DFT results

ZrRu<sub>2</sub>O<sub>5</sub> (No. 31) was studied in r2SCAN, where its formation enthalpy equals -1.97 eV atom⁻¹.
Within r2SCAN, Cs2BaBr4 (I-42d) is found to have a crystal density of 4.31 g cm⁻³, an energy relative to competing phases of 26 meV per atom and an E<sub>coh</sub> per atom of 3.48 eV atom⁻¹. As measured, Cs2BaBr4 (phase not stated) has a density of 4.4 g/cm³ (Eu-doped).
Sc<sub>2</sub>MoN (No. 129) was studied in r2SCAN, where its formation enthalpy equals -1.09 eV atom⁻¹.
Ni<sub>11</sub>Ir (No. 123) was studied in r2SCAN, where its formation enthalpy equals 0.03 eV atom⁻¹.
Within r2SCANh, tetragonal PbTiO<sub>3</sub> is found to have a calculated direct gap E<sub>g</sub>^dir of 4.00 eV, a bandgap calculated with spin–orbit coupling (SOC) of 2.88 eV, a crystal density of 7.64 g cm⁻³ and an energy relative to competing phases of -22 meV per atom. As measured, PbTiO3 (P4mm) has a density of 7.82 g/cm³ (macedonite, tetragonal, natural mineral).
Ca3Zr4As3 (Cmmm) was studied in r2SCAN, where its net spin moment equals 0.00 Bohr magnetons per atom.
tetragonal CrTiF₈ (#140) was studied in r2SCAN+U+rVV10, where its formation enthalpy equals -2.98 eV atom⁻¹.
Within r2SCAN+rVV10, Y3CuAs2O2 (P-6m2) is found to have a calculated electronic band gap of 0.00 eV.
Within r2SCAN, clinopyroxene-type LiVO<sub>3</sub> is found to have a crystal density of 3.03 g cm⁻³, an energy relative to competing phases of -4 meV per atom and an E<sub>coh</sub> per atom of 5.48 eV atom⁻¹. When LiVO3 (C2/c) is measured, the density is 3.0005 g/cm³ (monoclinic).
ZrNSe (P21/m) was studied in r2SCAN+rVV10, where its net spin moment equals 0.00 Bohr magnetons per atom.
ZnMnO<sub>2</sub> (No. 156) was studied in r2SCAN, where its max. atomic moment equals 3.87 μB, its magnetic polarization J equals 0.00 T and its energy of the lowest non-ferromagnetic order relative to the ferromagnetic state equals -165 meV per magnetic atom.
BaSrLuBiO6 (Pc) was studied in r2SCANh, where its net spin moment equals 0.00 Bohr magnetons per atom.
MnFeN2 (I-42d) was studied in PBEsol, where its bulk modulus B equals 283 GPa.
Nb<sub>3</sub>Rh<sub>2</sub>As<sub>2</sub> (No. 11) was studied in r2SCAN+rVV10, where its formation enthalpy equals -0.64 eV atom⁻¹.
Within r2SCAN, Na2Mg3Pb2 (C2/m) is found to have a net spin moment of 0.00 Bohr magnetons per atom.
Within r2SCAN fit to orders, Monte Carlo, TlRuO<sub>3</sub> (No. 148) (transition: Néel) is found to have a Néel temperature T<sub>N</sub> from a fit to the energies of magnetic orderings of 379 K.
ScGaO<sub>2</sub> (No. 14) was studied in PET-MAD, harmonic, on a structure that the potential relaxed and DFT didn't, where its lowest zone-center optical phonon frequency (MLIP, imaginary shown as negative) equals 29 1/cm, its ω<sub>max</sub>(Γ) (MLIP, no LO-TO splitting) equals 704 1/cm, its lowest cell-doubling zone-boundary phonon frequency (MLIP, imaginary modes shown as negative) equals 12 1/cm, its MLIP minimum phonon frequency ω<sub>min</sub> (negative if imaginary, otherwise 0) equals 0 1/cm, its highest phonon frequency from a machine-learned interatomic potential equals 711 1/cm and its mean phonon frequency ⟨ω⟩ (MLIP) equals 327 1/cm.
Within r2SCAN+U, Mn2MoO6 (P-1) is found to have a net spin moment of 0.00 Bohr magnetons per atom.
VTe (P4/nmm) was studied in HSE06, where its calculated direct gap E<sub>g</sub>^dir equals 0.75 eV.
Within r2SCAN+rVV10, GeSbAsSe<sub>5</sub> (No. 62) is found to have a formation enthalpy of -0.23 eV atom⁻¹.
Within r2SCAN+U, Zn<sub>6</sub>FeRhO<sub>9</sub> (No. 194) is found to have a volume of 11.5 Å3/atom.
GdIBr (No. 186) was studied in r2SCAN+rVV10, where its crystal density equals 6.10 g cm⁻³, its energy relative to competing phases equals 13 meV per atom and its E<sub>coh</sub> per atom equals 4.15 eV atom⁻¹.
Within r2SCAN+rVV10, Cr<sub>2</sub>SnTe<sub>5</sub> (No. 143) is found to have a formation enthalpy of -0.32 eV atom⁻¹.
ScNi<sub>5</sub> (No. 191) was studied in r2SCAN, where its volume equals 12.5 Å3/atom. Experiment gives ScNi5 (P6/mmm) a volume of 12.34 Å³/atom (diffraction).